[r2SCAN+rVV10] ZnBeVN3 (Cc): volume per atom = 9.9 Å³/atom
[DFT (r2SCAN)] Mn1 O4 Re1 (P-1, No. 2): volume per atom = 10.7 Å³/atom
[DFT (r2SCAN)] Nb1 S4 Tl3 (I-43m, No. 217): volume per atom = 28.9 Å³/atom
[DFT (r2SCAN)] CsBaAl2Si2 (P-3m1): volume per atom = 30.3 Å³/atom
[DFT (r2SCAN)] U3Rh4Ge4 (Cm): volume per atom = 19.9 Å³/atom
[DFT (PBE)] Mg1 Mn2 Ni1 O6 (R3, No. 146): volume per atom = 9.7 Å³/atom
[r2SCAN+rVV10] Ni5 Sb5 V4 (I-4, No. 82): volume per atom = 17.5 Å³/atom
[DFT (r2SCAN)] Te1 Ti3 (I4/mcm, No. 140): volume per atom = 18.1 Å³/atom
[r2SCAN+U] Cr1 Li1 Na1 O3 (Cc, No. 9): volume per atom = 11.3 Å³/atom
[r2SCAN+rVV10] C18 Ni3 Sr4 (P-3m1, No. 164): volume per atom = 12.5 Å³/atom
[DFT (r2SCAN)] BaSrRu2O6 (I4/mmm): volume per atom = 12.6 Å³/atom
[DFT (PBE)] Hf1 K2 S3 (Cmc21, No. 36): volume per atom = 29.5 Å³/atom
[DFT (r2SCAN)] As2 Cd1 Si1 (C222, No. 21): volume per atom = 23.9 Å³/atom
[DFT (PBE)] Ho2O3 (C2/m): volume per atom = 13.8 Å³/atom [measured: Ho2O3 (Ia-3): volume = 14.91 Å³/atom (diffraction)]
[r2SCAN+rVV10] I2 La1 (I4/mmm, No. 139): volume per atom = 36.1 Å³/atom [measured: volume = 35.81 Å³/atom (diffraction)]
[r2SCAN+rVV10] K2MgHgCl6 (Fm-3m): volume per atom = 26.4 Å³/atom